First-principles data

Crystal  Symmetry  System  Theory  Theoretical band gap [eV]  lab value
intermetallic ScCo₄Au  No. 216  -  WC  0.0  -
SiC  Pnnm  at 3 GPa  DFT-r2SCAN  0.5  SiC (phase not stated) at ambient pressure: band gap 2.3 eV (298 K, one of two polymorphs)
intermetallic MnGa  No. 221  -  DFT-HSE06  0.0  -
ordered SrCdSi₀.₂₅Ge₀.₇₅  No. 107  on the lattice of Ca4Cd4SiGe3  DFT-HSE06  0.0  -
RbLiCdTe2  I-4m2  -  DFT-HSE06  2.2  -
Sc₄Sb₂AsTe  No. 65  on the lattice of Sc4Bi2AsTe  optB88-vdW  0.0  -
tungsten niobium carbide (WNbC)  No. 164  -  DFT-HSE06  0.0  -
ordered Ge₀.₂₅Si₀.₇₅  No. 115  -0.75% biaxial strain in the (001) plane  DFT-HSE06  0.9  -
SnGaInZnN₄  No. 6  -  r2SCANh  0.5  -
lead silicide (Pb₃Si₄)  No. 166  on the lattice of Sn3Si4  DFT-HSE06  0.0  -
AlIn₅P₄As₂  No. 156  on the lattice of Ga5AlP4As2  DFT-PBEsol  0.0  -
lithium scandium fluoride (Li₂ScF₅)  No. 71  at 6 GPa  r2SCAN+SOC  6.9  -
HgPbSrO₂ICl  No. 8  -  HISS+SOC  3.4  -
lanthanum fluorosulfide (LaSF)  No. 166  -  DFT-HSE06  3.8  LaSF (P4/nmm): optical gap 2.8 eV (at an unstated temperature)
intermetallic Ti₃InAl₂  No. 123  -  DFT-r2SCAN  0.0  -
ordered Mg₀.₄Cd₀.₆Se₀.₆Te₀.₄  No. 160  -3.6% uniaxial strain along [0001], other dimensions held  mTASK  1.9  -